HfO6SnSr2 [P4/mmm, #123] | RPBE | theoretical energy gap 2.9 eV
CuCd [Pm-3m] | LAK | theoretical energy gap 0.0 eV
C5Si4Ta [R3m, #160] | DFT (r2SCAN) | theoretical energy gap 0.0 eV
CdCl3Rb [P63mc, #186], in the RbCdBr3 lattice | HSE06@PBE (remark: doubtful: the cells may differ in a second way, such as a distortion that only some of them made, so their differences needn't come from the stated change) | theoretical energy gap 4.9 eV
In4Se3S [P3m1], P3m1 order with 17% unlike pairs | r2SCANh | theoretical energy gap 1.3 eV
SnGeSi6 [R3m], +1.2% biaxial strain in the (0001) plane | GFN1-xTB (tight binding) (remark: doubtful: the gap is so narrow that the bands may be crossed or inverted) | theoretical energy gap 0.1 eV
Mg2O3Zn [P-3m1, #164] | DFT (PBE) | theoretical energy gap 3.2 eV
ZnIn2Te4 [I-4] | HSE06@PBE | theoretical energy gap 1.6 eV; vs experiment: band gap 1.4 eV (roughly, a direct gap, at an unstated temperature, by optical absorption)
15R-SZn [R3m, #160], ε = +1% along [1-100], all other strain components zero | DFT (PBE) | theoretical energy gap 2.0 eV; vs experiment: unstrained SZn (cubic, F-43m): band gap 3.8 eV (single crystal)
Ag4Na4SSeTe2 [I4mm, #107] | DFT (PBEsol) (remark: doubtful: the gap is so narrow that the bands may be crossed or inverted) | theoretical energy gap 0.1 eV
CaF2Na2O [P4/mmm, #123], ε_[001] = +1%, uniaxial | HSE06@PBE | theoretical energy gap 3.8 eV
GeMnTe4Tl2 [I-42m, #121], under biaxial strain of +2.4% in the (001) plane | RPBE | theoretical energy gap 0.3 eV